DFT results

At the r2SCAN+U level, CrF₃ (Fd-3m, #227) shows a first-order pressure coefficient of the electronic gap of 30.8 meV/GPa, a computed V(dE_g/dV) of -1.94 eV, a computed volume deformation potential of the minimum direct band gap of -1.93 eV, a d ln M/d ln V of 0.06 and a bulk modulus B of 62.9 GPa. Experiment gives CrF3 (R-3c) a bulk modulus of 29.2 GPa (high-pressure neutron powder diffraction).
According to DFT (r2SCAN), Sr₂FeScAsO₃ (P4/nmm, #129) has a first-order pressure coefficient of the electronic gap of -17.5 meV/GPa, a computed V(dE_g/dV) of 1.56 eV, a computed volume deformation potential of the minimum direct band gap of 1.91 eV, a d ln M/d ln V of 0.52 and a bulk modulus B of 88.7 GPa.
At the DFT (r2SCAN) level, FeV₂Se₄ (Cm, #8) shows a first-order pressure coefficient of the electronic gap of -13.7 meV/GPa, a computed V(dE_g/dV) of 0.92 eV, a computed volume deformation potential of the minimum direct band gap of 0.96 eV, a d ln M/d ln V of 0.59 and a bulk modulus B of 67.2 GPa.
According to DFT (r2SCAN), KBe₂(BO₃)F₂ (R-3c, #167) has a first-order pressure coefficient of the electronic gap of 218 meV/GPa, a computed V(dE_g/dV) of -6.06 eV, a computed volume deformation potential of the minimum direct band gap of -6.06 eV and a bulk modulus B of 27.7 GPa. In experiments on KBe2(BO3)F2 (R-3c), the bulk modulus is 31 GPa (synchrotron powder XRD to 10.2 GPa).
According to r2SCAN+rVV10, α-Cs2CdI4 (P21/m) has a first-order pressure coefficient of the electronic gap of -156 meV/GPa, a computed V(dE_g/dV) of 1.60 eV, a computed volume deformation potential of the minimum direct band gap of 1.60 eV and a bulk modulus B of 10.3 GPa.
At the DFT (r2SCAN) level, KTl₂F₇ (Cmmm, #65) shows a first-order pressure coefficient of the electronic gap of 60.6 meV/GPa, a computed V(dE_g/dV) of -3.52 eV, a computed volume deformation potential of the minimum direct band gap of -4.11 eV and a bulk modulus B of 58.1 GPa.
At the r2SCAN+rVV10 level, C12H12N2O2S (P-1) shows a first-order pressure coefficient of the electronic gap of -34.7 meV/GPa, a computed V(dE_g/dV) of 0.37 eV, a computed volume deformation potential of the minimum direct band gap of 0.45 eV and a bulk modulus B of 10.6 GPa.
According to DFT (r2SCAN), ScAlIrO₆ (P-31c, #163) has a first-order pressure coefficient of the electronic gap of -4.9 meV/GPa, a computed V(dE_g/dV) of 0.89 eV, a computed volume deformation potential of the minimum direct band gap of 0.89 eV, a d ln M/d ln V of 0.21 and a bulk modulus B of 182 GPa.
At the DFT (r2SCAN) level, BaCa(SeO4)2 (R-3) shows a first-order pressure coefficient of the electronic gap of 31.3 meV/GPa, a computed V(dE_g/dV) of -1.45 eV, a computed volume deformation potential of the minimum direct band gap of -1.45 eV and a bulk modulus B of 46.4 GPa.
According to DFT (r2SCAN), NaBi(SeO₄)₂ (C2/m, #12) has a first-order pressure coefficient of the electronic gap of 70.1 meV/GPa, a computed V(dE_g/dV) of -1.62 eV, a computed volume deformation potential of the minimum direct band gap of -2.01 eV and a bulk modulus B of 23.1 GPa.
According to r2SCAN+U, Y₃Ga₃Cr₂O₁₂ (Ia-3d, #230) has a first-order pressure coefficient of the electronic gap of 10.3 meV/GPa, a computed V(dE_g/dV) of -1.81 eV, a computed volume deformation potential of the minimum direct band gap of -1.73 eV, a d ln M/d ln V of 0.12 and a bulk modulus B of 177 GPa.
At the r2SCAN+U level, BaMn₂(P₂O₇)₂ (P-1, #2) shows a first-order pressure coefficient of the electronic gap of 14.9 meV/GPa, a computed V(dE_g/dV) of -0.82 eV, a computed volume deformation potential of the minimum direct band gap of -0.90 eV, a d ln M/d ln V of 0.09 and a bulk modulus B of 55.2 GPa.
At the DFT (r2SCAN) level, La₃CrN₅ (I4/mcm, #140) shows a first-order pressure coefficient of the electronic gap of -10.8 meV/GPa, a computed V(dE_g/dV) of 1.51 eV, a computed volume deformation potential of the minimum direct band gap of 1.89 eV and a bulk modulus B of 140 GPa.
At the r2SCAN+U+rVV10 level, C₄H₂₀Cl₄CoN₂O₄ (P-1, #2) shows a first-order pressure coefficient of the electronic gap of 0.6 meV/GPa, a computed V(dE_g/dV) of -0.01 eV, a computed volume deformation potential of the minimum direct band gap of 0.28 eV, a d ln M/d ln V of -0.01 and a bulk modulus B of 17.9 GPa.
At the r2SCAN+rVV10 level, La₂S₃ (Ia-3, #206) shows a first-order pressure coefficient of the electronic gap of -25.4 meV/GPa, a computed V(dE_g/dV) of 1.54 eV, a computed volume deformation potential of the minimum direct band gap of 1.27 eV and a bulk modulus B of 60.8 GPa.
At the DFT (r2SCAN) level, CuMgO2 (Cmme) shows a first-order pressure coefficient of the electronic gap of -12.7 meV/GPa, a computed V(dE_g/dV) of 2.00 eV, a computed volume deformation potential of the minimum direct band gap of 1.80 eV, a d ln M/d ln V of 0.07 and a bulk modulus B of 157 GPa.